DFT results

| Formula | Symmetry | Case | Functional | Remark | Result | expt. |
|---|---|---|---|---|---|---|
| zinc-blende ZnS | F-43m | (110) slab, film thickness 7.6 Å | Stillinger-Weber (force field) | - | γ_surf 1.19 J/m² | - |
| wurtzite cadmium telluride | - | (10-10) slab, film thickness 16.2 Å | DFT-LDA | - | electron affinity 4.61 eV | CdTe (F-43m): electron affinity = 4.28 eV |
| HfTaNbC₃ | I4mm | (110) slab, film thickness 9.0 Å | r2SCAN meta-GGA | - | average nearest-neighbor distance 2.163 angstrom; height difference between the highest and lowest nuclei in the film 6.874 angstrom; shortest interatomic contact 2.047 angstrom | - |
| NaLiGa8 | C2/m | neutral Ga vacancy (site 4 of 4), 30-atom cell | DFT (PBE) | - | N(E) within ~0.4 eV of EF 0.280 states/eV per atom | - |
| TaMoS4 | P-6m2 | Cr substituting for Mo, under +1% of biaxial strain in the (0001) plane, 1 in 4 | r2SCAN+rVV10 | doubtful: the cells may differ in a second way, such as a distortion that only some of them made, so their differences needn't come from the stated change | energy of substitution 1.35 eV | - |
| TaWTe₄ | P-6m2 | Sb_Te center (next to 3 Ta), 6.25% Sb substitution | rev-vdW-DF2 | - | length of lattice vector a 3.591 angstrom; relative change in volume per atom -0.781 % | - |
| Li₁₅Si₄ | I-43d | Siᵢ (q = 0) center, 38-atom supercell, Li-rich conditions | DFT (PBE) | - | formation energy 1.35 eV | - |
| CoNi₃Si₈ | Pm-3m | Ag_Ni center, 1 of 6 replaced | DFT (PBE) | - | length of lattice vector a 5.490 angstrom; average distance from the dopant site to its 8 nearest neighbors 2.516 angstrom; relative change in volume per atom 4.758 % | - |
| TaNbGa₆ | C2/m | (010) slab, film thickness 7.7 Å | DFT (PBE) | - | vacuum work function 4.26 eV | - |
| Bi₂Sb₂SeSTe₄ | Cm | - | DFT (PBEsol) | - | V/N 30.2 Å^3/atom | - |
| CoNi2Si6 | Immm | (100) surface, 5.7 Å film | DFT (PBE) | - | average nearest-neighbor distance 2.317 angstrom; height difference between the highest and lowest nuclei in the film 3.884 angstrom; shortest interatomic contact 2.283 angstrom | - |
| GaAl₃As₄ | R3m | Pb_Al center (site 3 of 3), 1 of 12 replaced | DFT (PBEsol) | doubtful: it includes the strain energy of another functional's geometry | energy of substitution 2.01 eV | - |